DFT results

Al2Co3Mo3 (R32, no. 155) by PET-OMat-S (machine-learned potential) -> volume 13.5 Å³/atom
AlTi2ZrB (P4/mmm, no. 123) by DFT-PBEsol -> volume 16.5 Å³/atom
GaYAs2 (P-4m2, no. 115) by DFT (LDA) -> volume 26.8 Å³/atom
SnAg2MgS4 (P-42m, no. 111), -3% biaxial strain in the (001) plane by SOGGA -> volume 22.5 Å³/atom
PtTiSi (F-43m, no. 216), at 12 GPa by TM -> volume 15.7 Å³/atom
RuB2 (Pmmn, no. 59), +0.5% biaxial strain in the (010) plane by DFT-r2SCAN -> volume 9.0 Å³/atom; vs experimental value: unstrained RuB2 (Pmmn): volume 8.97 Å³/atom (diffraction)
Ga3Rh2Ni (P4/mmm, no. 123) by rSCAN -> volume 13.0 Å³/atom
SnInMn2 (P4/mmm, no. 123) by PET-OMat-S (machine-learned potential) (remark: not the ground state) -> volume 18.0 Å³/atom
Pb4MgTe3SSe (Cm, no. 8) by PET-OMAD-S (machine-learned potential) -> volume 29.2 Å³/atom
CoFe2Ge (P4/mmm, no. 123) by MACE-MPA-0 (machine-learned potential) -> volume 11.9 Å³/atom
GeSi3C4 (P-4m2, no. 115), -3% uniaxial strain along [001] by PET-OMat-S (machine-learned potential) -> volume 10.7 Å³/atom
antiperovskite Mg3NAs by DFT-r2SCAN -> volume 14.8 Å³/atom
Cd4SSe2Te (P4/mmm) by DFT-r2SCAN -> volume 23.7 Å³/atom
HgCd3STe3 (Pm, no. 6) by DFT-PBEsol -> volume 31.7 Å³/atom
CuAuNi2 (Cmmm, no. 65) by DFT (LDA) -> volume 12.0 Å³/atom
Al6As5Sb (P-4m2, no. 115) by PET-OMAD-S (machine-learned potential) -> volume 23.9 Å³/atom
In3Te4 (R-3m, no. 166), -0.75% uniaxial strain along [1-100] by DFT (LDA) -> volume 29.5 Å³/atom
AgSrBa2 (P4mm, no. 99) by DFT-PBEsol -> volume 42.6 Å³/atom
Li7Zn (Fm-3m) by DFT-PBEsol -> volume 17.6 Å³/atom
Li3SbSeS3 (Cm) by PET-OMat-S+D3(BJ) (machine-learned potential) -> volume 21.5 Å³/atom
SnPb2SSe2 (P-3m1, no. 164), +2% biaxial strain in the (10-10) plane by optB86b-vdW -> volume 28.1 Å³/atom
Hf2Zr3NbN6 (P-62m) by DFT (LDA) -> volume 11.2 Å³/atom
ZnHg2Se2Te (I-4m2, no. 119) by r2SCAN+SOC -> volume 28.7 Å³/atom
Sr2CuInO3S (P4/nmm) by vdW-DF3-opt1 -> volume 15.9 Å³/atom